Calculated properties

compound, space group, theory, remark, result, expt.
MnCrSi₂P₄, "Pc, monoclinic", DFT-r2SCAN, -, largest atom-resolved magnetic moment 4.04 μ_B; volume magnetization μ_0M 0.07 T; unsigned degree of spin polarisation at E_F 94 %; energy change from FM to the most stable non-FM ordering -64 meV per magnetic atom, -
CmAsTe, "I4/mmm, tetragonal", r²SCAN+rVV10, -, largest atom-resolved magnetic moment 6.84 μ_B; volume magnetization μ_0M 0.00 T; unsigned degree of spin polarisation at E_F 0.0 %; energy change from FM to the most stable non-FM ordering -5 meV per magnetic atom, -
NiMgRb₂F₆, "P4/mmm, tetragonal", r²SCAN+U, -, largest atom-resolved magnetic moment 1.76 μ_B; volume magnetization μ_0M 0.00 T; energy change from FM to the most stable non-FM ordering -22 meV per magnetic atom, -
SrEu(CO3)2, P3m1, r²SCAN+rVV10, the magnetic order is undecided, largest atom-resolved magnetic moment 6.78 μ_B; volume magnetization μ_0M 0.65 T; energy change from FM to the most stable non-FM ordering 0.0 meV per magnetic atom, -
Gd₄C₂OSe, "R3̄m, rhombohedral", DFT-r2SCAN, the magnetic order is undecided, largest atom-resolved magnetic moment 6.95 μ_B; volume magnetization μ_0M 0.00 T; unsigned degree of spin polarisation at E_F 0.0 %; energy change from FM to the most stable non-FM ordering -1 meV per magnetic atom, -
double perovskite OsNiCa₂O₆, -, DFT-PBE, -, largest atom-resolved magnetic moment 1.36 μ_B; volume magnetization μ_0M 0.00 T; unsigned degree of spin polarisation at E_F 100 %, "saturation moment per atom = 0.048 μB (powder, 5 K, SQUID hysteresis loop to 5 T)"
MnNa₂Cl₆, "R3̄, rhombohedral", DFT-r2SCAN, -, largest atom-resolved magnetic moment 2.91 μ_B; volume magnetization μ_0M 0.00 T; energy change from FM to the most stable non-FM ordering 0.0 meV per magnetic atom, -
FeIBrF, "P4₂mc, tetragonal", r²SCAN+rVV10, -, largest atom-resolved magnetic moment 3.67 μ_B; volume magnetization μ_0M 0.00 T; energy change from FM to the most stable non-FM ordering -49 meV per magnetic atom, -
Mn₃MgTe₄, "P4̄m2, tetragonal", r²SCAN+rVV10, -, largest atom-resolved magnetic moment 4.35 μ_B; volume magnetization μ_0M 0.00 T; energy change from FM to the most stable non-FM ordering -91 meV per magnetic atom, -
U3O8, Ama2, r²SCAN+U, -, largest atom-resolved magnetic moment 0.89 μ_B; volume magnetization μ_0M 0.00 T; energy change from FM to the most stable non-FM ordering -45 meV per magnetic atom, -
TaMnO₃F, "C2/m, monoclinic", r²SCAN+U, -, largest atom-resolved magnetic moment 4.20 μ_B; volume magnetization μ_0M 0.40 T; energy change from FM to the most stable non-FM ordering -12 meV per magnetic atom, -
Mn₂N, "P4/mmm, tetragonal", DFT-r2SCAN, -, largest atom-resolved magnetic moment 3.30 μ_B; volume magnetization μ_0M 0.00 T; unsigned degree of spin polarisation at E_F 2 %; energy change from FM to the most stable non-FM ordering -143 meV per magnetic atom, "Mn2N (orthorhombic, Pbcn): ordered moment = 1.6 μB (for Mn, 120 K)"
Zn₂SrNaGe₂, "P3̄m1, trigonal", DFT-r2SCAN, -, largest atom-resolved magnetic moment 0.04 μ_B; volume magnetization μ_0M 0.02 T; unsigned degree of spin polarisation at E_F 26 %; energy change from FM to the most stable non-FM ordering 0.0 meV per magnetic atom, -
Mn₂Ca₂AsCl₅, "P3̄m1, trigonal", r²SCAN+U+rVV10, -, largest atom-resolved magnetic moment 4.51 μ_B; volume magnetization μ_0M 0.00 T, -
Mn₃O₄, "Cmmm, orthorhombic", DFT-r2SCAN, -, largest atom-resolved magnetic moment 3.84 μ_B; volume magnetization μ_0M 0.83 T; unsigned degree of spin polarisation at E_F 20 %; energy change from FM to the most stable non-FM ordering -58 meV per magnetic atom, "Mn3O4 (I41/amd): ordered moment = 4.2 μB (give or take 0.1, for Mn²⁺ on the tetrahedral site, the largest, at 10 K, by neutron diffraction, on a powder of the natural mineral); Mn3O4 (body-centred tetragonal, I41/amd): saturation magnetisation = 0.274 T (0 K)"
Co₂BiGdO₆, "Pmc2₁, orthorhombic", DFT-r2SCAN, -, largest atom-resolved magnetic moment 6.86 μ_B; volume magnetization μ_0M 0.76 T; energy change from FM to the most stable non-FM ordering -1 meV per magnetic atom, -
CoB₂, "P6/mmm, hexagonal", DFT-r2SCAN, -, largest atom-resolved magnetic moment 0.99 μ_B; volume magnetization μ_0M 0.00 T; unsigned degree of spin polarisation at E_F 0.0 %; energy change from FM to the most stable non-FM ordering -26 meV per magnetic atom, -
NbVO4, Pna21, r²SCAN+rVV10, -, largest atom-resolved magnetic moment 1.43 μ_B; volume magnetization μ_0M 0.36 T; energy change from FM to the most stable non-FM ordering 10.2 meV per magnetic atom, -
NiY₂Si₂, "C2/m, monoclinic", DFT-r2SCAN, -, largest atom-resolved magnetic moment 0.18 μ_B; volume magnetization μ_0M 0.08 T; unsigned degree of spin polarisation at E_F 35 %; energy change from FM to the most stable non-FM ordering 3 meV per magnetic atom, -
MnTeO₃, "Pnma, orthorhombic", r²SCAN+U, -, largest atom-resolved magnetic moment 4.26 μ_B; volume magnetization μ_0M 0.00 T, -
Al₂Ni₃FeSi₂, "P2₁, monoclinic", DFT-r2SCAN, -, largest atom-resolved magnetic moment 1.50 μ_B; volume magnetization μ_0M 0.00 T; unsigned degree of spin polarisation at E_F 0.0 %; energy change from FM to the most stable non-FM ordering -44.9 meV per magnetic atom, -
Pa3Au, Cccm, DFT-r2SCAN, -, largest atom-resolved magnetic moment 0.23 μ_B; volume magnetization μ_0M 0.00 T; unsigned degree of spin polarisation at E_F 0.0 %, -
Pt₄Mn₄B, "P4/mmm, tetragonal", DFT-r2SCAN, the magnetic order is undecided, largest atom-resolved magnetic moment 3.95 μ_B; volume magnetization μ_0M 0.00 T; unsigned degree of spin polarisation at E_F 0.0 %; energy change from FM to the most stable non-FM ordering -23 meV per magnetic atom, -
CrMnLiF₆, "P4₂nm, tetragonal", DFT-HSE06, -, largest atom-resolved magnetic moment 4.26 μ_B; volume magnetization μ_0M 0.00 T; energy change from FM to the most stable non-FM ordering -3 meV per magnetic atom, CrMnLiF6 (phase not stated): saturation moment per atom = 0.456 μB (4.2 K)
Cr₂Cs₃H₃F₆, "P3m1, trigonal", r²SCAN+rVV10, -, largest atom-resolved magnetic moment 2.34 μ_B; volume magnetization μ_0M 0.00 T, -
NiMnO2(OH)2, P-3m1, r²SCAN+rVV10, the magnetic order is undecided, largest atom-resolved magnetic moment 2.98 μ_B; volume magnetization μ_0M 0.05 T; unsigned degree of spin polarisation at E_F 56 %; energy change from FM to the most stable non-FM ordering -26 meV per magnetic atom, -
PbNi3O6, R3, r²SCAN+U, -, largest atom-resolved magnetic moment 1.69 μ_B; volume magnetization μ_0M 0.00 T; energy change from FM to the most stable non-FM ordering -2 meV per magnetic atom, -
elpasolite-type N₂H₈NaVF₆, -, DFT-r2SCAN, the magnetic order is undecided, largest atom-resolved magnetic moment 1.53 μ_B; volume magnetization μ_0M 0.00 T; energy change from FM to the most stable non-FM ordering 0.0 meV per magnetic atom, -
PtNiRb₂F₆, "P4/mmm, tetragonal", r²SCAN+U, -, largest atom-resolved magnetic moment 1.71 μ_B; volume magnetization μ_0M 0.00 T, -
MoCrO₄, "Cmmm, orthorhombic", PBE+U, -, largest atom-resolved magnetic moment 2.46 μ_B; volume magnetization μ_0M 0.71 T; energy change from FM to the most stable non-FM ordering 19 meV per magnetic atom, -
Mn₂ZnO₄, "Imma, orthorhombic", DFT-PBE, -, largest atom-resolved magnetic moment 3.64 μ_B; volume magnetization μ_0M 0.31 T; unsigned degree of spin polarisation at E_F 100 %; energy change from FM to the most stable non-FM ordering -85 meV per magnetic atom, -
Rh₃Np, "Pm3̄m, cubic", DFT-PBE, -, largest atom-resolved magnetic moment 2.40 μ_B; volume magnetization μ_0M 0.26 T; unsigned degree of spin polarisation at E_F 63 %; energy change from FM to the most stable non-FM ordering 10 meV per magnetic atom, -